Simulation summary

Task: estimate the PET-OMAD-S+D3(BJ) (machine-learned potential) result for ordered Ge₀.₂Si₀.₈C in #160.
Answer: shear modulus (Hill average) 169.7 GPa, Young's modulus (Hill average) 402.2 GPa, elastic constant C11 461.6 GPa, elastic constant C12 115.3 GPa, elastic constant C13 60.22 GPa and elastic constant C33 519.7 GPa

Q: What does DFT-LDA give for Ti4GaAl3 in Pmmm (+1.5% biaxial strain in the (010) plane, other dimensions held) (remark: doubtful: it includes the strain energy of another functional's geometry)?
A: The energy relative to the unstrained cell is 28.37 meV/atom.

Task: estimate the DFT-LDA result for TeCl2 in P42/mnm.
Answer: formation energy -0.38 eV/atom

Task: estimate the MACE-MPA-0 (machine-learned potential) result for Sn₂GeSiO₈ in #47.
Answer: bulk modulus 200 GPa

Q: What does DFT (PBEsol) give for MgZn₂O₃ in #119 (-1.2% isotropic strain within the (001) plane) (remark: without LO-TO splitting)?
A: The highest zone-center phonon frequency is 589 cm-1.

Task: estimate the DFT (PBEsol) result for BiSb in R3m (+4.5% uniaxial strain along [0001], other dimensions held) (remark: without LO-TO splitting).
Answer: highest zone-center phonon frequency 129 cm-1

Task: estimate the PBE+D3(BJ) result for Hg₂AsF in #187 (remark: doubtful: it includes the strain energy of another functional's geometry).
Answer: formation energy -0.47 eV/atom

Task: estimate the rev-vdW-DF2 result for B2NP in Pmm2.
Answer: mean electron effective mass 0.65 m_e

Q: What does DFT (PBE) give for ScCo₄Si in #187 (ε_biax = +2.4% in the (0001) plane, all other strains zero)?
A: The mean distance to the nearest neighbour is 2.464 Å, the shortest distance from Co to its first shell of neighbours is 2.379 Å and the longest distance from Co to its first shell of neighbours is 2.504 Å.

Q: What does GFN1-xTB (tight binding) give for TiMoS₃Se in #156 (-0.75% isotropic strain within the (0001) plane) (remark: doubtful: it relaxed to a cell whose proportions differ from the given one's by over 8%)?
A: The density of states within about 0.4 eV of the Fermi level is 0.480 states/eV per atom, the energy relative to the unstrained cell is 1.037 meV/atom and the mean in-plane stress, positive in tension is -1.294 GPa.

Task: estimate the DFT (PBEsol) result for IrNiSi₄ in #166.
Answer: density 7.096 g/cm³, mean distance to the nearest neighbour 2.373 Å, lattice constant a 3.904 Å, lattice constant c 38.64 Å and mean distance from the Ir site to its 8 nearest neighbours 2.437 Å

Task: estimate the DFT (PBE) result for Ca3ZnO4 in Pm-3m.
Answer: theoretical smallest direct gap 1.032 eV

Q: What does r2SCAN+D3(BJ) give for Se in P3221?
A: The volume is 28.5 Å³/atom.
As measured, Se (P21/c) has a volume of 28.47 Å³/atom (173 K, diffraction).

Q: What does r2SCAN meta-GGA give for CrMoN₂ in #25 (ε_biax = -1.5% in the (001) plane, all other strains zero)?
A: The density of states within about 0.2 eV of the Fermi level is 0.574 states/eV per atom and the mean Fermi velocity is 3.755 10⁵ m/s.

Q: What does DFT (PBEsol) give for CrMnPSb in #156?
A: The density is 6.898 g/cm³, the mean distance to the nearest neighbour is 2.426 Å, the lattice constant a is 3.444 Å, the lattice constant c is 6.085 Å and the mean distance from the Sb site to its 6 nearest neighbours is 2.669 Å.

Q: What does DFT (PBEsol) give for RuCoNiSi₆ in #44?
A: The lattice constant a is 3.786 Å, the lattice constant b is 5.557 Å, the lattice constant c is 11.50 Å, the density is 5.315 g/cm³, the mean distance to the nearest neighbour is 2.324 Å and the shortest distance from Ni to its first shell of neighbours is 2.331 Å.

Task: estimate the LAK result for RuAg₂ in #225 (remark: doubtful).
Answer: mean Fermi velocity 3.360 10⁵ m/s

Task: estimate the HSEsol result for TiSO₅ in #62 (+1.6% isotropic strain within the (100) plane).
Answer: theoretical smallest direct gap 3.582 eV

Task: estimate the DFT (PBEsol) result for InSbTe₄ in #65.
Answer: volume 34.8 Å³/atom

Q: What does WC give for cubic perovskite SrHfO₃?
A: The formation energy is -3.55 eV/atom.
In the lab, SrHfO3 (Pnma) shows a formation enthalpy of -3.6969 eV/atom (298 K).

Q: What does r2SCAN meta-GGA give for TiIrSi₂ in #11 (+1% isotropic strain within the (001) plane)?
A: The longest distance from Ir to its first shell of neighbours is 2.604 Å and the strain normal to the (001) plane is -1.109 %.

Q: What does GFN1-xTB (tight binding) give for InB₅N₄P₂ in #38 (pressure: 4.5 GPa) (remark: doubtful: it relaxed to a cell whose proportions differ from the given one's by over 8%)?
A: The theoretical band gap is 0.00 eV.

Task: estimate the DFT (PBE) result for InAlO₃ in #167.
Answer: hole mass (harmonic mean over directions) 1.859 m_e

Task: estimate the PET-OMat-S (machine-learned potential) result for WSiC2 in P3m1 (+1% biaxial strain in the (0001) plane, other dimensions held).
Answer: energy relative to the unstrained cell 3.358 meV/atom and mean in-plane stress, positive in tension 4.519 GPa